{"compound": "Ti3MoFe2", "space_group": "P4/mmm", "method": "MACE-MPA-0 (machine-learned potential)", "volume [Å³/atom]": 14.0}
{"compound": "Cd3SnPb2As3Sb3", "space_group": "Cm", "method": "PET-OMat-S (machine-learned potential)", "volume [Å³/atom]": 33.8}
{"compound": "Ti2PS2", "space_group": "R-3m", "method": "r2SCAN+D3(BJ)", "volume [Å³/atom]": 17.5}
{"compound": "Ga4Se4TeS", "space_group": "Pmm2", "method": "PET-OMat-S+D3(BJ) (machine-learned potential)", "volume [Å³/atom]": 27.5}
{"compound": "Mg2Ag2BiSb", "space_group": "Imma", "method": "MACE-MPA-0 (machine-learned potential)", "volume [Å³/atom]": 23.2}
{"compound": "Sc5S6", "space_group": "C2/m", "method": "r²SCAN", "volume [Å³/atom]": 19.0}
{"compound": "Te", "space_group": "Pm-3m", "expt.": "Te (P3121): volume = 33.94 Å³/atom (diffraction)", "method": "mBEEF", "volume [Å³/atom]": 31.1}
{"compound": "Mo6Ni7", "space_group": "R-3m", "method": "EAM (force field)", "volume [Å³/atom]": 13.4}
{"compound": "Cu2CdSiTe4", "space_group": "Fmm2", "method": "GGA-PBEsol", "volume [Å³/atom]": 27.2}
{"compound": "NiAuAgIn2", "space_group": "P3m1", "method": "MACE-MPA-0 (machine-learned potential)", "volume [Å³/atom]": 19.8}
{"compound": "Cs2SnCl2I2", "space_group": "I4/mmm", "method": "r²SCAN", "volume [Å³/atom]": 43.0}
{"compound": "Ga3SiCP2N", "space_group": "Pm", "method": "MS-B86bl", "volume [Å³/atom]": 15.2}
{"compound": "Ta2Ru", "space_group": "Fmmm", "method": "HSE", "volume [Å³/atom]": 16.4}
{"compound": "CoPd2Ni5", "space_group": "Immm", "method": "PET-OMat-S (machine-learned potential)", "volume [Å³/atom]": 12.2}
{"compound": "Zr2MoSi2", "space_group": "P4/mbm", "method": "HISS", "volume [Å³/atom]": 16.8}
{"compound": "BeCdSe2", "space_group": "Pmc2_1", "method": "r2SCAN+D3(BJ)", "volume [Å³/atom]": 22.0}
{"compound": "InGa6P2N2Sb3", "space_group": "Cm", "method": "GGA-PBEsol", "volume [Å³/atom]": 20.6}
{"compound": "Y2GaSnGe", "space_group": "Cm", "method": "r²SCAN", "volume [Å³/atom]": 23.5}
{"compound": "Zr4Au4AlGa3", "space_group": "P-43m", "method": "HSE", "volume [Å³/atom]": 20.5}
{"compound": "BaPt2Au3", "space_group": "P6/mmm", "method": "SG4", "volume [Å³/atom]": 20.2}
{"compound": "La4Br5Cl", "space_group": "C2/m", "method": "GGA-PBEsol", "volume [Å³/atom]": 30.0}
{"compound": "In2Al2P3As", "space_group": "P3m1", "method": "HSE", "volume [Å³/atom]": 23.6}
{"compound": "SrLaCo2O5", "space_group": "P4/mmm", "method": "GGA-PBEsol", "remark": "doubtful", "volume [Å³/atom]": 11.9}
{"compound": "Au3In2Sb", "space_group": "Cmcm", "method": "CHGNet 0.3.0 (machine-learned potential)", "remark": "doubtful: it relaxed to a cell whose proportions differ from the given one's by over 8%", "volume [Å³/atom]": 23.5}